{"compound": "Al2NP", "space_group": "R3m", "system": "[1-100] axis strained uniaxially by -3%", "method": "PBE+D3", "calculated band-gap energy [eV]": 0.0}
{"compound": "Ge2SbGaTe5", "space_group": "P3m1", "system": "+1.5% biaxial strain in the (0001) plane, other dimensions held", "method": "WC", "calculated band-gap energy [eV]": 0.0}
{"compound": "CdS2SeZn2", "space_group": "P3m1", "method": "PBEsol+D3(BJ)", "calculated band-gap energy [eV]": 1.3}
{"compound": "MgO2Zn", "space_group": "R-3m", "system": "[0001] axis strained uniaxially by +2.4%", "method": "DFT (PBEsol)", "calculated band-gap energy [eV]": 2.2, "experiment": "Mg0.5Zn0.5O (alloy): band gap = 4.5 eV (film, metastable solid solution)"}
{"compound": "CdCl2-type CoCl2", "space_group": "R-3m", "system": "-1.5% biaxial strain in the (0001) plane", "method": "rev-vdW-DF2", "remark": "doubtful: the gap is so narrow that the bands may be crossed or inverted", "calculated band-gap energy [eV]": 0.1, "experiment": "unstrained CoCl2 (R-3m): optical gap = 3.35 eV (single crystal, charge-transfer absorption edge)"}
{"compound": "CuP2SbSe6", "space_group": "P-31c", "system": "+0.8% biaxial strain in the (11-20) plane", "method": "PBE+D3(BJ)", "calculated band-gap energy [eV]": 0.5}
{"compound": "AgTi", "space_group": "Pm-3m", "system": "lattice fixed to that of LuAg", "method": "DFT (PBEsol)", "calculated band-gap energy [eV]": 0.0}
{"compound": "HfO5Pb2Zn", "space_group": "P3m1", "method": "DFT (PBE)", "remark": "doubtful: the gap is so narrow that the bands may be crossed or inverted", "calculated band-gap energy [eV]": 0.1}
{"compound": "GeSi2O6", "space_group": "C222", "system": "+2% uniaxial strain along [100]", "method": "HSE06+D3(BJ)", "calculated band-gap energy [eV]": 6.2}
{"compound": "C2TaTi", "space_group": "P4/mmm", "method": "revPBE", "calculated band-gap energy [eV]": 0.0}
{"compound": "InS", "space_group": "Pnnm", "system": "+3.6% biaxial strain in the (100) plane", "method": "GLLB-SC", "calculated band-gap energy [eV]": 2.0, "experiment": "unstrained InS (Pnnm): band gap = 1.9 eV (single crystal, 300 K, optical measurements)"}
{"compound": "Ge2Si3", "space_group": "C2/m", "system": "(001)-plane biaxial strain: -1%", "method": "GFN1-xTB (tight binding)", "calculated band-gap energy [eV]": 0.2}
{"compound": "HfSSe", "space_group": "P-3m1", "method": "hybrid DFT (HSE06)", "calculated band-gap energy [eV]": 0.8}
{"compound": "CaCdO4Zn2", "space_group": "Amm2", "system": "(010)-plane biaxial strain: +1.5%", "method": "hybrid DFT (HSE06)", "calculated band-gap energy [eV]": 2.3}
{"compound": "CuNi2W", "space_group": "Fm-3m", "method": "MS2", "calculated band-gap energy [eV]": 0.0}
{"compound": "PtS4Zr", "space_group": "P2/m", "method": "GLLB-SC", "calculated band-gap energy [eV]": 1.0}
{"compound": "LaNaO6Ti2", "space_group": "P4/mmm", "method": "HSE03", "calculated band-gap energy [eV]": 3.1}
{"compound": "cubic perovskite O3PbSn", "method": "GW (G0W0 from PBE)", "calculated band-gap energy [eV]": 2.6, "experiment": "O3PbSn (Fd-3m): band gap = 2.8 eV (powder, UV-vis diffuse reflectance)"}
{"compound": "SnPt2S3Se3", "space_group": "P3m1", "system": "+0.75% uniaxial strain along [11-20]", "method": "r2SCAN+D3(BJ)", "calculated band-gap energy [eV]": 0.6}
{"compound": "I6LiNaO16", "space_group": "P-4", "method": "HSE06+D3(BJ)", "calculated band-gap energy [eV]": 4.3}
{"compound": "CdMgO4Zn2", "space_group": "Cm", "method": "DFT (r2SCAN)", "calculated band-gap energy [eV]": 1.3}
{"compound": "PbYGaO4", "space_group": "I4mm", "method": "DFT (PBEsol)", "remark": "doubtful: it relaxed to a cell whose proportions differ from the given one's by over 8%", "calculated band-gap energy [eV]": 2.0}
{"compound": "SSe3Sn2", "space_group": "P-3m1", "method": "GLLB-SC", "calculated band-gap energy [eV]": 1.1}
{"compound": "Au2FI", "space_group": "Amm2", "method": "r2SCAN+rVV10", "calculated band-gap energy [eV]": 0.0}